RbHf4Ta2N9 (#65) by DFT (r2SCAN) => mean atomic volume 13 Å3/atom
IrOsSbTeSeS (#29) by hybrid DFT (HSE06) => calculated smallest direct gap 1.20 eV, calculated Eg (with SOC) 0.96 eV
LiTeOF5 (#1) by r²SCAN+rVV10 => incompressibility 25 GPa
CuPt7Sn8Te8 (P1) by r²SCAN+rVV10 => mean atomic volume 23 Å3/atom
MgW2N4 (R-3m) by DFT (r2SCAN) => ΔHf -0.8 eV atom⁻¹
Hf7ZrO16 (#1) by DFT (r2SCAN) => mean atomic volume 11 Å3/atom
PbSnO3 (#148) by hybrid DFT (HSE06) => calculated smallest direct gap 4.40 eV, calculated Eg (with SOC) 4.16 eV; vs experimental value: PbSnO3 (Fd-3m): band gap 2.8 eV (powder, UV-vis diffuse reflectance)
La6NbO12 (R-3) by a learned potential, on slabs that it relaxed and DFT didn't => Wulff-averaged surface energy from slabs optimized by a machine learning interatomic potential without DFT relaxation 0.77 J/m^2, percentage area of the dominant form in the equilibrium habit, from slabs optimised with a machine-learned interatomic potential and not DFT 74 %, flatness of the Wulff construction from slabs optimized with a machine-learned interatomic potential and not with DFT 1, elongation of the Wulff construction from slabs optimized with a machine learning interatomic potential but not with DFT 1.22, Wulff particle sphericity Ψ (surface slabs relaxed by a machine-learning force field, not DFT) 0.87
Hf5TiN5 (#12) by DFT (r2SCAN) => mean atomic volume 12 Å3/atom
Tl4P2O7 (P-3m1) by DFT (r2SCAN) => G-modulus 14 GPa, Young's modulus 38 GPa
V4P3S (#194), spin polarisation off by DFT (r2SCAN) => crystallographic density Dx 5.16 g/cm3, cohesive energy of the solid 4.90 eV atom⁻¹, density of states at the Fermi level 0.528 per eV per atom
RaBe13 (#226) by DFT (r2SCAN) => G-modulus 84 GPa, Young's modulus 188 GPa
FeAsP (#19) by DFT (r2SCAN) => G-modulus 146 GPa, Young's modulus 339 GPa
YCu3Al2(110) surface (#65) by the study of adsorption in HSE06 (starting from r²SCAN's structures) => E_ads(H) from HSE06 -0.74 eV, E_ads(N) from HSE06 -1.59 eV, ΔΔE_ads(H − N) from HSE06 hybrid DFT 0.85 eV
NaLiSr4Co16Al12Si4 (#99) by DFT (r2SCAN) => crystal elongation from the Wulff construction 1, flatness of the minimum-surface-energy crystal shape 5.79, dominant facet family's share of the equilibrium crystal shape (ECS) area 74 %, average surface energy of the equilibrium crystal shape 0.63 J/m^2, formation energy at a particle size of 5 nm -0.318 eV atom⁻¹
Rh2Cu2Zn2Ge (#139) by r²SCAN+rVV10 => incompressibility 183 GPa
HgCd3Te4 (P-43m), (100) surface by r²SCAN+rVV10 => surface energy σ 0.4 J/m^2
Ca12Ga8Al3SbSi12N36 (#1) by DFT (r2SCAN) => magnetization M 0.0 Bohr magnetons per atom
SrCe2O4 (#166) by hybrid DFT (HSE06) => calculated band gap Eg 2.6 eV
PbZn31Te32 (#6) by hybrid DFT (HSE06) => calculated band gap Eg 1.5 eV
Cu2MoTe4 (#217) by hybrid DFT (HSE06) => calculated smallest direct gap 0.84 eV, calculated Eg (with SOC) 0.74 eV
Hg4Zr11N10 (R-3m) by DFT (r2SCAN) => magnetization M 0.0 Bohr magnetons per atom
Ca10Rh8Te21 (P312) by a learned potential, on a structure that the potential relaxed and DFT didn't => equilibrium volume V0 from ML force field relaxation only (no DFT relaxation) 28.38 Å3/atom, MLFF formation energy E_form of the MLFF-optimised structure without DFT re-optimisation -1.078 eV atom⁻¹, MLIP energy above competing phases (MLIP-relaxed structure, no DFT relaxation) 115 meV per atom
Fe2Al3 (#139) by DFT (r2SCAN) => crystallographic density Dx 5.15 g/cm3, energy relative to competing phases 56 meV per atom, cohesive energy of the solid 4.22 eV atom⁻¹, density of states at the Fermi level 0.54 per eV per atom